First-principles data

Q: What does r²SCAN give for In3Cu3Pd4Ni2 (space group P3m1, no. 156) (at a pressure of 9 GPa)?
A: The volume is 14.0 Å³/atom.

Task: estimate the r2SCAN+rVV10 result for Al4Co3Ir (space group P4/mmm, no. 123).
Answer: volume 11.8 Å³/atom

Q: What does PBEsol give for Ni9Rh2Cr (space group P4/mmm, no. 123)?
A: The volume is 11.0 Å³/atom.

Q: What does PET-OMAD-S (machine-learned potential) give for KS (space group Fm-3m, no. 225)?
A: The volume is 31.4 Å³/atom.

Task: estimate the PET-MAD-S 1.6 (machine-learned potential) result for CdCu2GeS4 (space group P1, no. 1).
Answer: volume 19.8 Å³/atom
Experiment gives CdCu2GeS4 (Pmn21) a volume of 19.85 Å³/atom (diffraction).

Q: What does MS-PBEl give for Bi2RaO6 (space group P-31m, no. 162)?
A: The volume is 18.7 Å³/atom.

Q: What does CHGNet 0.3.0 (machine-learned potential) give for Fe5ZrSc4 (space group P4/mmm, no. 123)?
A: The volume is 15.4 Å³/atom.

Q: What does vdW-DF-cx give for PbSrSi (space group Pnma, no. 62)?
A: The volume is 28.3 Å³/atom.

Task: estimate the r2SCAN+rVV10 result for Sn5SiC4 (space group R3m).
Answer: volume 17.1 Å³/atom

Q: What does PBEsol give for AlScGa4Y2N8 (space group Amm2, no. 38) (uniaxially strained by -1% along [001])?
A: The volume is 13.0 Å³/atom.

Task: estimate the EAM (force field) result for Cu4Ti3 (space group I4/mmm, no. 139).
Answer: volume 14.4 Å³/atom
Measurements on Cu4Ti3 (I4/mmm) find a volume of 13.86 Å³/atom (diffraction).

Task: estimate the PBEsol result for ULi3O4 (space group P2/c, no. 13).
Answer: volume 10.8 Å³/atom

Task: estimate the LDA result for Nb2YKO6 (space group I-42m, no. 121).
Answer: volume 11.9 Å³/atom

Q: What does MACE-MPA-0 (machine-learned potential) give for Ag3Na3As2 (space group R-3m, no. 166)?
A: The volume is 23.8 Å³/atom.

Q: What does PBEsol give for W2Hf2N3 (space group Imm2, no. 44) (biaxially strained by -3% in the (010) plane)?
A: The volume is 11.2 Å³/atom.

Q: What does HSE06 give for CaZn (space group Pm-3m)?
A: The volume is 25.6 Å³/atom.

Task: estimate the PBEsol result for Al5Mo (space group P321, no. 150).
Answer: volume 15.2 Å³/atom
When it is measured, the volume is 15.45 Å³/atom (diffraction).

Task: estimate the r²SCAN result for SiN (space group Pnnm, no. 58) (at a pressure of 8 GPa).
Answer: volume 11.8 Å³/atom

Q: What does PBEsol give for Mo4Ti3 (space group I4/mmm, no. 139)?
A: The volume is 15.5 Å³/atom.

Q: What does MACE-MPA-0 (machine-learned potential) give for GaAg2Co2Sb (space group P-6m2, no. 187)?
A: The volume is 15.5 Å³/atom.

Task: estimate the LAK result for AlPd3 (space group Pm-3m, no. 221).
Answer: volume 15.5 Å³/atom

Q: What does PET-MAD-S 1.6 (machine-learned potential) give for Ge2BiSbS6 (space group Cm, no. 8)?
A: The volume is 23.4 Å³/atom.

Task: estimate the HSE06 result for B1 CdO (biaxially strained by -1% in the (001) plane).
Answer: volume 12.9 Å³/atom
Measurements on unstrained CdO (Fm-3m) find a volume of 12.95 Å³/atom (diffraction).

Q: What does r²SCAN give for InPbSb (space group P63mc) (+1.5% biaxial strain in the (0001) plane)?
A: The volume is 32.4 Å³/atom.

Q: What does r²SCAN give for SnCd4SiO8 (space group P2/m, no. 10) (at a pressure of 1.5 GPa)?
A: The volume is 11.8 Å³/atom.

Q: What does r²SCAN give for Al7NAs6 (space group R3m)?
A: The volume is 21.0 Å³/atom.

Q: What does PBEsol give for Zr6B3N2 (space group C2/m, no. 12)?
A: The volume is 14.4 Å³/atom.

Task: estimate the HSE06 result for Rb2SeCl4Br2 (space group I4/mmm, no. 139).
Answer: volume 31.4 Å³/atom

Q: What does PET-OMat-S (machine-learned potential) give for CsCl-type ScAg (biaxially strained by +1% in the (001) plane)?
A: The volume is 20.4 Å³/atom.
When unstrained ScAg (Pm-3m) is measured, the volume is 19.86 Å³/atom (diffraction).

Q: What does HSE06+D3 give for Al2MgS4 (space group R-3m, no. 166)?
A: The volume is 20.6 Å³/atom.
In the lab, Al2MgS4 (Pnma) shows a volume of 19.10 Å³/atom (diffraction).

Task: estimate the CHGNet 0.3.0+D3(BJ) (machine-learned potential) result for Al3In2Sc2N7 (space group Cm, no. 8).
Answer: volume 10.5 Å³/atom

Q: What does HSE06+D3 give for C7BrF4N (space group Pna21, no. 33) (at a pressure of 2 GPa)?
A: The volume is 12.8 Å³/atom.
In experiments on C7BrF4N (Pna21) at ambient pressure, the volume is 14.34 Å³/atom (180 K, diffraction).